1. AlCNi₃ (Pm3̄m, cubic), -0.75% isotropic strain within the (001) plane: DFT (PBE) volume 10.6 Å³ per atom
2. Ga₃InSe₃S (P3m1, trigonal): DFT-LDA volume 24.0 Å³ per atom
3. GeSb₂S₂Te₂ (Cm, monoclinic): DFT (r2SCAN) volume 30.7 Å³ per atom
4. aluminium, under 16 GPa: DFT (r2SCAN) volume 13.9 Å³ per atom; vs experiment: Al (Fm-3m) at ambient pressure: volume = 16.60 Å³/atom (diffraction)
5. CoGa3 (P42/mnm): PET-OMat-S (machine-learned potential) volume 16.0 Å³ per atom; vs experiment: volume = 15.60 Å³/atom (diffraction)
6. strontium (P6₃/mmc, hexagonal): CHGNet 0.3.0 (machine-learned potential) volume 54.8 Å³ per atom; vs experiment: Sr (Fm-3m): volume = 56.32 Å³/atom (diffraction)
7. BiAgBa (P6₃/mmc, hexagonal), under 1 GPa: PET-OMat-S (machine-learned potential) volume 33.1 Å³ per atom; vs experiment: BiAgBa (P63/mmc) at ambient pressure: volume = 32.17 Å³/atom (293 K, diffraction)
8. NbZrHf₂O₈ (Pmm2, orthorhombic), +1% isotropic strain within the (001) plane: PET-OMAD-S (machine-learned potential) volume 10.9 Å³ per atom
9. CdNi₃Ge₄O₈ (Pm, monoclinic): DFT (PBE) (remark: not the ground state) volume 14.3 Å³ per atom
10. HfZrN2 (R-3m): PET-OMat-S (machine-learned potential) volume 11.9 Å³ per atom
11. cubic perovskite strontium ferrate(IV) (Pm3̄m, cubic): DFT (r2SCAN) volume 11.3 Å³ per atom
12. WTi₄CN₄ (P3m1, trigonal): DFT-LDA (remark: doubtful) volume 9.6 Å³ per atom
13. TiHf₃O₈ (Cmmm, orthorhombic): RPBE volume 10.8 Å³ per atom
14. AlB2-type vanadium diboride (P6/mmm, hexagonal), -1% isotropic strain within the (0001) plane: DFT (PBE) volume 7.7 Å³ per atom; vs experiment: unstrained VB2 (P6/mmm): volume = 7.82 Å³/atom (diffraction)
15. FeCoNi (I4mm): MEAM (force field) volume 11.3 Å³ per atom
16. CdSbSnBr (Pmmn), +0.75% uniaxial strain along [010]: SevenNet-l3i5 (machine-learned potential) volume 29.9 Å³ per atom
17. MoTi₃Si₄ (Pmmm, orthorhombic): DFT (r2SCAN) volume 14.4 Å³ per atom
18. hafnium zirconate (Pmn2₁, orthorhombic), under 20 GPa: DFT (PBE) volume 11.7 Å³ per atom
19. Ru₂CaBaO₆ (Amm2, orthorhombic): DFT (PBE) volume 12.6 Å³ per atom
20. ZrSi5N8 (I-4): PET-MAD-S 1.6 (machine-learned potential) volume 10.5 Å³ per atom
21. TiHfS₂Se₂ (C2, monoclinic): PET-OMat-S (machine-learned potential) volume 31.2 Å³ per atom
22. Mn₅LiO₇F (R3m, rhombohedral): PBE+U volume 11.5 Å³ per atom
23. elemental ruthenium: DFT (PBEsol) volume 13.3 Å³ per atom; vs experiment: volume = 13.57 Å³/atom (diffraction)
24. barium dichloride (P3̄m1, trigonal): DFT-LDA volume 32.2 Å³ per atom; vs experiment: BaCl2 (Fm-3m): volume = 32.95 Å³/atom (diffraction)